[r²SCAN+rVV10] monoclinic NaFe2VS4 in Cm: atomic volume = 21 A^3/atom
[HSEsol] monoclinic Cu2ZnB2S5 in C2: atomic volume = 15 A^3/atom
[DFT (PBE)] rhombohedral CaY3H4 in R-3m: atomic volume = 18 A^3/atom
[r²SCAN+rVV10] orthorhombic NbReO4Cl4 in Amm2: atomic volume = 21 A^3/atom
[r²SCAN+D4] triclinic (P3N3Br6)(Br2) in P1: atomic volume = 30 A^3/atom
[r²SCAN0] orthorhombic BaCdF4 in Cmc2_1: atomic volume = 17 A^3/atom
[r2SCAN meta-GGA] monoclinic Cs3Cu2O5 in C2/m: atomic volume = 24 A^3/atom
[DFT (PBE)] rhombohedral KLaS2 in R-3m: atomic volume = 29 A^3/atom; vs experiment: volume 28.79 Å³/atom (300 K, diffraction)
[DFT (PBE)] tetragonal UTa4Si3 in I4/mcm: atomic volume = 17 A^3/atom
[r2SCAN meta-GGA] rhombohedral Ce2SbN in R-3m: atomic volume = 24 A^3/atom
[r2SCAN meta-GGA] MnCoSn in Cmcm: atomic volume = 15 A^3/atom
[r2SCAN meta-GGA] hexagonal RbMg3Co2In6 in P6/mmm: atomic volume = 23 A^3/atom